1. B1 lanthanum monosulphide: PET-OMAD-S (machine-learned potential) volume 24.7 Å³/atom [lab value: volume 25.08 Å³/atom (diffraction)]
2. trigonal Zr2Hf3S3Se7 (P3m1, trigonal), +0.75% biaxial strain in the (0001) plane: MACE-MPA-0+D3(BJ) (machine-learned potential) volume 23.8 Å³/atom
3. tetragonal RbCsSCl6 (P42/mmc, tetragonal): PET-MAD-S 1.6 (machine-learned potential) volume 28.8 Å³/atom
4. tetragonal Ti2CO2 (I-4m2, tetragonal), at 3 GPa: MACE-MPA-0 (machine-learned potential) volume 11.9 Å³/atom
5. CuPt-ordered In0.5Ga0.5Sb (R3m, rhombohedral): PET-OMAD-S+D3(BJ) (machine-learned potential) volume 30.4 Å³/atom
6. rhombohedral ScSbSe2Te (R3m, rhombohedral): optB88-vdW volume 28.2 Å³/atom
7. orthorhombic NiPdPtFe (Pmmm, orthorhombic), +2.4% biaxial strain in the (010) plane: GGA-PBE volume 13.9 Å³/atom
8. hexagonal GaInCd2O5 (P63/mmc, hexagonal), -0.8% biaxial strain in the (10-10) plane: GGA-PBE volume 14.1 Å³/atom
9. triclinic AlGa4AsPSb3 (P1, triclinic): PET-MAD-S 1.6+D3(BJ) (machine-learned potential) volume 25.3 Å³/atom
10. 2H-gallium monoarsenide: r²SCAN volume 22.9 Å³/atom [lab value: GaAs (F-43m): volume 22.59 Å³/atom (diffraction)]
11. rhombohedral RuMn3Ge4 (R3, rhombohedral), at 4 GPa: GGA-PBE volume 13.6 Å³/atom
12. orthorhombic Ge2ZrHfO6 (Pmm2, orthorhombic): LAK volume 14.2 Å³/atom
13. hcp iridium (P63/mmc, hexagonal), +1.5% biaxial strain in the (11-20) plane: GGA-PBE volume 14.8 Å³/atom [lab value: unstrained Ir (Fm-3m): volume 14.15 Å³/atom (diffraction)]
14. bulk Janus 3R-MoSSe, at 3 GPa: PBE+D3(BJ) volume 17.4 Å³/atom
15. monoclinic Mg2GeSiN4 (Pc, monoclinic): GGA-PBE volume 11.4 Å³/atom
16. tetragonal CuPt (P4/mmm, tetragonal): WC volume 13.3 Å³/atom
17. tetragonal Al2TlCP (P4mm, tetragonal): rev-vdW-DF2 volume 19.9 Å³/atom
18. monoclinic GeSiN2O (Cm, monoclinic): GGA-PBE volume 13.1 Å³/atom
19. monoclinic GaInTe3 (C2/m, monoclinic): SevenNet-0 (machine-learned potential) volume 34.4 Å³/atom
20. rock-salt YSe (Fm-3m): GGA-PBE volume 24.0 Å³/atom [lab value: volume 23.19 Å³/atom (diffraction)]
21. rhombohedral NbVLi2O6 (R-3, rhombohedral): GGA-PBE volume 10.1 Å³/atom
22. ScInAl2N4 (P-42m): GGA-PBE volume 12.8 Å³/atom
23. rhombohedral CdSiN2 (R3m, rhombohedral): PBE+D3 volume 12.3 Å³/atom
24. K2TaCl6 (Fm-3m): GGA-PBEsol volume 25.7 Å³/atom [lab value: volume 27.72 Å³/atom (293 K, diffraction)]
25. tetragonal ordered In0.5Ga0.5Se (P4/ncc, tetragonal): rev-vdW-DF2 volume 25.9 Å³/atom
26. cubic vanadium(IV) sulfide (Pa-3, cubic), +1% biaxial strain in the (001) plane: GGA-PBEsol volume 16.1 Å³/atom
27. AgSn4 (P-6m2): DFT-LDA volume 23.8 Å³/atom
28. germanium: GGA-PBE volume 24.0 Å³/atom [lab value: volume 22.64 Å³/atom (298 K, diffraction)]
29. SnSi7C8 (Cm), +0.5% biaxial strain in the (001) plane: MACE-MPA-0+D3(BJ) (machine-learned potential) volume 11.0 Å³/atom
30. Na3ScI6 (Fm-3m), at 6 GPa: GGA-PBE volume 33.5 Å³/atom
31. monoclinic AlGaCu2O4 (C2/m, monoclinic): GGA-PBE volume 10.8 Å³/atom
32. orthorhombic ScB2P3 (Cmcm, orthorhombic): PET-OMat-S (machine-learned potential) volume 14.3 Å³/atom